Simulation summary

1. Ba₂N (dibarium nitride) (R3̄m), (101̄1)-oriented surface, d_slab = 6.7 Å: SOGGA computed band gap 0.00 eV; vs experimental value: bulk Ba2N (R-3m): band gap = 0 eV (metallic, no gap)
2. Ba2HgO2Br2 (C2/m), (010) surface, 6.4 Å film: HISS+SOC computed band gap 4.49 eV
3. (112̄0) Ta₂Nb₂CN₃ surface (P3̄m1), d_slab = 4.6 Å: HSE12 computed band gap 0.00 eV
4. (112̄0) V₄InC₂Sb surface (P6̄m2), d_slab = 7.7 Å: HISS computed band gap 0.00 eV
5. (010) HfCo₆Zn₅ surface (Cmmm), d_slab = 18.2 Å: HSE06 computed band gap 0.00 eV
6. WMo2O8 (P-3m1): r2SCAN computed band gap 0.00 eV
7. In5NP2As2 (Cm), (010) surface, 8.2 Å film: PBEsol computed band gap 0.90 eV
8. ZrCo₂P₂, (100) film, thickness: approx. 7 Å, indexing: ordered cell, substitution: Cu for outermost Co: HSE06 computed band gap 0.00 eV
9. Ga2S3 (Cm): HSEsol computed band gap 2.50 eV; vs experimental value: Ga2S3 (Cc): band gap = 3.2 eV
10. (110) V₅Cr₄ surface (I4/mmm), d_slab = 18.4 Å: HSEsol computed band gap 0.00 eV
11. Rb2Ag2HfTe4 (C222): TASK computed band gap 2.42 eV
12. (100) Tl₂MnSiSe₄ surface (I4̄2m), d_slab = 7.9 Å: HSE06 (remark: not the ground state) computed band gap 1.29 eV
13. TiVC2, (11-20) film, about 7 Å thick (on the ordered crystal's own axes), with Ta for the outermost V: HSE06 computed band gap 0.00 eV
14. (100) SrNi₂Ga₂ surface (P4/nmm), d_slab = 4.2 Å: HSE06 computed band gap 0.00 eV
15. Co2Pt5Ni3 (C2/m), (100) surface, 4.1 Å film: PBEsol+DMFT computed band gap 0.00 eV
16. Mg₂Y₃In (P3̄m1): optB86b-vdW computed band gap 0.00 eV
17. (112̄0) BaAgBi surface (P6̄m2), d_slab = 9.7 Å: HSE06 computed band gap 0.38 eV
18. ScV₂B₆ (P6/mmm): HSE06 computed band gap 0.00 eV
19. TaNO (C2/m): PBE0@PBE computed band gap 4.16 eV; vs experimental value: optical gap = 2.15 eV (roughly, at an unstated temperature)
20. InSb (indium(III) antimonide), (110) film, t ≈ 8 Å, outermost Sb atoms replaced with N: HISS computed band gap 0.00 eV
21. Al₂Se₃ (aluminium selenide) (P3m1), sheet, 1L: HSE06+D3(BJ) computed band gap 2.20 eV; vs experimental value: bulk Al2Se3 (wurtzite, P63mc): band gap = 3.1 eV (298 K)
22. Pt₃O₄ (platinum(II,IV) oxide) (Pm3̄n), (111)-oriented surface, d_slab = 8.1 Å: PBEsol computed band gap 0.00 eV
23. ReCr₂O₆ (P4₂/mnm): HISS computed band gap 2.19 eV
24. Hf₂S₃Te (Pm), sheet, 1L: HISS+SOC computed band gap 0.73 eV